DFT results

According to PBE+D3(BJ), trigonal TaW₃S₆Te₂ (P3m1) (+0.75% uniaxial strain along [1-100]) has a mean atomic volume of 19 Å^3/atom.
At the PBE level, tetragonal BaPbSn₂O₆ (P4/mmm) (-3% uniaxial strain along [110]) shows a mean atomic volume of 14 Å^3/atom.
According to PET-MAD-S 1.6 (machine-learned potential), tetragonal tungsten trioxide (P4/nmm) has a mean atomic volume of 14 Å^3/atom. Measurements on WO3 (P4/nmm) find a volume of 13.83 Å³/atom (diffraction).
According to MACE-MPA-0 (machine-learned potential), tetragonal NaGdO₂ (I4₁/amd) has a mean atomic volume of 15 Å^3/atom. As measured, it has a volume of 14.28 Å³/atom (diffraction).
According to PBEsol, trigonal Cu₂GaAlO₄ (P3̄m1) (-1.2% biaxial strain in the (0001) plane) has a mean atomic volume of 10 Å^3/atom.
According to AM05, trigonal CdZnO₂ (P3m1) (at 20 GPa) has a mean atomic volume of 12 Å^3/atom.
At the PBE level, tetragonal SiTa (I4̄m2) shows a mean atomic volume of 17 Å^3/atom.
According to PBEsol, rhombohedral Nb₃WMo₃ (R3m) has a mean atomic volume of 17 Å^3/atom.
According to GFN1-xTB (tight binding), monoclinic GeSi₂N₄ (Pm) has a mean atomic volume of 12 Å^3/atom.
According to PBE, tetragonal PbSi₂N₄ (I4̄2d) has a mean atomic volume of 12 Å^3/atom.
At the PBE level, NiCu (P-6m2) shows a mean atomic volume of 11 Å^3/atom.
At the PBEsol level, Fe4CoNi3 (I4/mmm) (-1.5% uniaxial strain along [001]) shows a mean atomic volume of 11 Å^3/atom.
At the PET-MAD-S 1.6 (machine-learned potential) level, monoclinic silica (SiO₂) (C2/c) (-0.8% uniaxial strain along [001]) shows a mean atomic volume of 14 Å^3/atom. Experimentally, unstrained SiO2 (C2/c) has a volume of 17.22 Å³/atom (diffraction).
At the rVV10 level, trigonal Ti₂TaW₃ (P3m1) (+1.6% biaxial strain in the (0001) plane) shows a mean atomic volume of 17 Å^3/atom.
At the PBE level, KNbH3 (Pm-3m) (+2% biaxial strain in the (111) plane) shows a mean atomic volume of 13 Å^3/atom.
At the PBE level, rhombohedral PbSnSbBi (R3m) (at 0.5 GPa) shows a mean atomic volume of 34 Å^3/atom.